Simulation summary

Stillinger-Weber (force field) gives Cd₇S₃Se₂Te₂ (space group Imm2) a VRH shear modulus G of 30.06 GPa, a VRH-averaged elastic modulus E of 75.73 GPa, a ν (Hill average) of 0.260, a polycrystalline longitudinal sound velocity of 4.111 km s⁻¹, a transverse acoustic velocity v_T in polycrystalline form of 2.342 km s⁻¹ and a θ_D from the mean sound velocity of 255.0 K.
DFT (PBE) predicts that EuSrO₂ (space group P4/mmm) has an electronic density of states near the Fermi level (within about 0.2 eV) of 0.414 states/eV per atom, a Fermi-surface average of v_F of 1.124 10⁵ m/s, a spin polarization around the Fermi energy of 87.82 % and a largest atomic spin magnetic moment of 6.609 Bohr magnetons.
MACE-MPA-0 (machine-learned potential) gives LuAgV₄O₁₂ (space group P1̄) a VRH shear modulus G of 23.78 GPa, a VRH-averaged elastic modulus E of 64.59 GPa, a ν (Hill average) of 0.358, a polycrystalline longitudinal sound velocity of 5.211 km s⁻¹, a transverse acoustic velocity v_T in polycrystalline form of 2.450 km s⁻¹ and a θ_D from the mean sound velocity of 327.2 K.
PET-MAD-S 1.6 (machine-learned potential) predicts that SrGa2Al2 (space group Imm2) has a bulk modulus K of 53 GPa.
SevenNet-l3i5 (machine-learned potential) gives Cr2HfCN2 (space group I4/mmm) (remark: not the ground state) a bulk modulus K of 274 GPa.
WC gives Mg₂Cd₄S₃Se₃ (space group P3m1) (at 6 GPa) a theoretical band gap of 1.0 eV.
EAM (force field) gives Fe₅Co₄Pd (space group P4/m) an average volume per atom of 12 Å3/atom.
revPBE gives Nb2CN (space group P4/mmm) (remark: doubtful) an electronic density of states near the Fermi level (within about 0.4 eV) of 0.471 states/eV per atom.
DFT (PBEsol) gives GaAl₂PAs₂ (space group P3m1) (-1.2% biaxial strain in the (0001) plane) an energy relative to the unstrained structure of 3.444 meV per atom and an avg. in-plane stress (+ = tension) of -2.117 GPa.
MACE-MPA-0 (machine-learned potential) gives SnSi₂Ge₃ (space group Imm2) (+1.2% biaxial strain in the (001) plane) (remark: without LO-TO splitting) a maximum zone-center phonon frequency (no LO-TO splitting) of 288 cm^-1.
DFT (PBE) predicts that Ca₂Ni₅Ga₆Al₆ (space group R3̄m) has a magnetic moment per atom of 0.0 μB per atom.
In experiments on MnSb (hexagonal, P63/mmc), the formation enthalpy is -27.2 kJ/mol, or -0.141 eV/atom (298 K). RPBE predicts that hexagonal manganese monoantimonide (spins ferromagnetic) has an enthalpy of formation of -0.1 eV/atom.
PET-OMat-S (machine-learned potential) predicts that cubic perovskite potassium bismuthate has a bulk modulus K of 84 GPa.
DFT (PBEsol) predicts that ZrPtSi₂ (space group Pmn2₁) (+3% biaxial strain in the (001) plane) has a distance from zirconium to the furthest atom in its first coordination sphere of 3.621 Å and a strain along the (001) plane normal of -2.463 %.
DFT (LDA) predicts that a sheet of ZnIn2S4 (+3% uniaxial strain along a shortest lattice vector, other dimensions held) (remark: doubtful) has a work function of 6.7 eV.
Measurements on LiNbO3 (R3c) find a smallest direct gap of 3.9 eV (single crystal, 298 K, direct transition). DFT (r2SCAN) gives ilmenite-type lithium metaniobate (space group R3̄) a theoretical min. direct gap of 4.394 eV.
DFT (PBE) gives La₂MnAlO₆ (space group P4/mmm) (at 5 GPa) an electronic density of states near the Fermi level (within about 0.2 eV) of 0.181 states/eV per atom.
PET-OMat-S (machine-learned potential) predicts that CuAu-I-type GaSb₀.₅As₀.₅ (-0.5% biaxial strain in the (001) plane) has a lowest zone-centre optic mode frequency (negative when imaginary) of 63.97 cm^-1.
MACE-MPA-0+D3(BJ) (machine-learned potential) predicts that ordered Sn₀.₅Si₀.₅O₂ (space group I4̄) has an average volume per atom of 18 Å3/atom.
DFT (PBEsol) predicts that LaRhAs (space group I4₁md) has an electronic density of states near the Fermi level (within about 0.2 eV) of 0.539 states/eV per atom.
MACE-MPA-0 (machine-learned potential) predicts that PtAl (space group Pm-3m) (on the lattice of CoAl) (remark: without LO-TO splitting) has a maximum zone-center phonon frequency (no LO-TO splitting) of 379 cm^-1.
DFT (PBE) gives ZrReS₃Te (space group P3m1) an electronic density of states near the Fermi level (within about 0.2 eV) of 0.879 states/eV per atom.
PBE+U predicts that Ba3VO4F (space group I4/mcm) has a unit-cell parameter a of 7.263 Å and a unit cell dimension c of 12.17 Å.
DFT (LDA) gives PbCdSeTe (space group R3m) an elastic stiffness coefficient c44 of 30.27 GPa, a ν (Hill average) of 0.318, a polycrystalline longitudinal sound velocity of 3.364 km s⁻¹, a transverse acoustic velocity v_T in polycrystalline form of 1.737 km s⁻¹ and a θ_D from the mean sound velocity of 193.5 K.
DFT (PBEsol) gives InGa₃Al₄N₈ (space group Pm) an enthalpy of formation of -1.0 eV/atom.
Experiment gives unstrained Sb2SeTe2 (rhombohedral tetradymite-type, R-3m) a highest zone-centre phonon of 168 cm⁻¹ (300 K, polarised micro-Raman). vdW-DF-C09 gives tetradymite-type Sb₂SeTe₂ (+1.6% biaxial strain in the (0001) plane, other dimensions held) (remark: without LO-TO splitting) a maximum zone-center phonon frequency (no LO-TO splitting) of 173 cm^-1.
DFT (PBE) predicts that an atomically thin sheet of Ta₄MoS₁₀ has a unit-cell parameter a of 3.310 Å, a b of 28.73 Å, an average nearest-neighbour interatomic distance of 2.458 Å and a thickness between the outermost atoms of 3.158 Å.
SevenNet-0 (machine-learned potential) gives ordered Hf₀.₂₅Zr₀.₇₅O₂ (space group P4̄m2) (+0.8% biaxial strain in the (110) plane) an average volume per atom of 12 Å3/atom.
Experiment gives unstrained SiC (R3m) a volume of 10.35 Å³/atom (diffraction). CHGNet 0.3.0+D3(BJ) (machine-learned potential) predicts that 4H-carborundum (+0.75% biaxial strain in the (0001) plane) has an average volume per atom of 10 Å3/atom.
DFT (PBE) predicts that Hf₂ZrNbO₈ (space group Pmm2) has a distance from niobium to the furthest atom in its first coordination sphere of 2.047 Å.
MACE-MPA-0 (machine-learned potential) predicts that Fe₂PtNi₉ (space group P4/mmm) has an elastic stiffness coefficient c44 of 128.0 GPa, a ν (Hill average) of 0.301, a polycrystalline longitudinal sound velocity of 5.840 km s⁻¹, a transverse acoustic velocity v_T in polycrystalline form of 3.116 km s⁻¹ and a θ_D from the mean sound velocity of 458.7 K.
DFT (PBE) gives ordered In₀.₅Al₁.₅O₃ (space group R3̄) an enthalpy of formation of -2.5 eV/atom.